BaCaO6Ti2 in Amm2, -1% biaxial strain parallel to (001) | DFT (LDA) | calculated minimum vertical band gap 2.341 eV
AlGa2P3 in P3m1, +0.5% biaxial strain parallel to (11-20) | DFT-PBE | strain energy 0.495 meV per atom | mean in-plane stress σ∥ (positive = tensile) 0.860 GPa
Au3Cu4InSn4 in P4mm, +1.6% biaxial strain parallel to (001) | DFT-PBE (remark: doubtful) | strain energy 3.221 meV per atom
PbB2GeO6 in R-3, -1.5% biaxial strain in the (0001) plane | SevenNet-0 (machine-learned potential) | average volume per atom 11.3 Å3/atom
Al2Cu in P-3m1 | DFT-PBEsol | average volume per atom 14.3 Å3/atom; vs observed: Al2Cu (I4/mcm): volume = 14.96 Å³/atom (diffraction)
LaYO3 in P-3m1, +1% biaxial strain in the (10-10) plane | HSE06@PBE | calculated minimum vertical band gap 5.763 eV
cubic Br3PbRb, in the CsPbBr3 lattice | BLYP | electron band mass 0.22 m₀
α-cristobalite O2Si in P4_12_12, -0.5% [001] uniaxial strain | Vashishta (force field) | softest optical mode frequency at q = 0 (negative if unstable) 50.44 cm⁻¹
AsGaLuP in Pmm2, +1.6% biaxial strain parallel to (010) | DFT-PBEsol | softest optical mode frequency at q = 0 (negative if unstable) 52.43 cm⁻¹
MgO | GW (G₀W₀@PBE) | calculated minimum vertical band gap 7.357 eV; vs observed: band gap = 7.8 eV
NbSSe3W in P3m1 | DFT-r2SCAN | near-Fermi-level density of states (DOS, window half-width ≈ 0.2 eV) 0.506 states/eV per atom
cubic BaO3Ti in Pm-3m, under +3.6% shear between [110] and [001] | DFT (LDA) | electron band mass 0.54 m₀; vs observed: unstrained BaO3Ti (phase not stated): electron mass = 10 m_e (smallest effective mass, slightly oxygen-deficient)